First-principles data

According to PBE0@PBE, 6H-silicon carbide in P6_3mc, hexagonal has a calculated widest band gap in the vicinity of the Fermi level of 3.584 eV and a calculated HOMO-LUMO energy gap ΔEHL of 3.584 eV. In experiments on it, the band gap is 3.03 eV (6H, 300 K).

According to MACE-MPA-0+D3(BJ) (machine-learned potential), NaLiCu2Hf4Se10 in Amm2 has a bulk modulus K of 44 GPa.

According to revPBE, tantalum substituting for titanium (Ta_{Ti}) (site 2 of 2) in Hf1 O8 Ti2 Zr1 in P2, monoclinic (1 out of 4) (remark: doubtful: it includes the strain energy of another functional's geometry) has an energy of substitution of 1.36 eV.

At the PET-OMAD-S (machine-learned potential) level, zirconium monosilicide in P6_3/mmc, hexagonal shows a volume per atom of 19.9 Å3/atom. In the lab, ZrSi (Cmcm) shows a volume of 17.49 Å³/atom (diffraction).

According to DFT (PBE), cadmium substituting for silver (Cd_{Ag}) in Ag1 Mg2 Zn1 in Fm-3m, cubic (1 out of 8) has a DOS within ~0.4 eV of EF of 0.307 states/eV per atom.

According to rigid-ion Morse (force field), the (110) surface of GeSiO4 in I41md (8.7 Å film) has a γ_surf of 1.87 J/m^2.

According to vdW-DF2, a two-dimensional (2D) nanosheet of kawazulite (Bi2Te2Se) (3-layer slab) has a cleavage energy of 0.25 J/m^2.

According to r²SCAN+rVV10, phosphorus substituting for selenium (P_{Se}) in a sheet of hafnium diselenide (in-plane strain εxx = εyy = -0.8%, 12.5% P) has a calculated widest band gap in the vicinity of the Fermi level of 0.559 eV and a calculated HOMO-LUMO energy gap ΔEHL of 0.000 eV.

According to PBEsol+D3, Al1 As2 In2 P1 in P3m1, trigonal (remark: doubtful: it includes the strain energy of another functional's geometry) has a ΔEf of -0.27 eV atom⁻¹.

According to DFT (PBEsol), Ge1 Pd2 Si1 in P2_1, monoclinic has a volume per atom of 14.9 Å3/atom.

At the TPSS level, a neutral silicon-on-tin antisite (Si_{Sn}) (next to 1 Ge and 3 Si) in Ge1 Si1 Sn1 in P3m1, trigonal (supercell size: 24 atoms, reference: pure elements) (remark: doubtful: it includes the strain energy of another functional's geometry) shows a formation enthalpy of -0.20 eV.

According to DFT (PBE), iron substituting for nickel (Fe_{Ni}) in Co1 Ni1 O2 in R-3m, rhombohedral (1 out of 7) has an a-axis lattice constant of 2.908 Å, a unit cell dimension c of 15.27 Å, an average distance from the dopant site to its 6 nearest neighbors of 2.088 Å and a relative change in volume per atom of 0.582 %.

According to DFT (PBEsol), the (111) surface of Pd in Fm-3m (4.5 Å film) (remark: doubtful) has a DOS within ~0.2 eV of EF of 2.313 states/eV per atom.

At the DFT (PBEsol) level, the (110) surface of Mo2CoNi in Pmmm (4.3 Å film) shows a DOS within ~0.2 eV of EF of 1.324 states/eV per atom.

According to DFT (PBEsol), Au1 In4 in Ccce, orthorhombic has a DOS within ~0.4 eV of EF of 0.417 states/eV per atom.

According to PET-OMat-S (machine-learned potential), C2 Si1 Ti1 in P3m1, trigonal has a bulk modulus K of 175 GPa.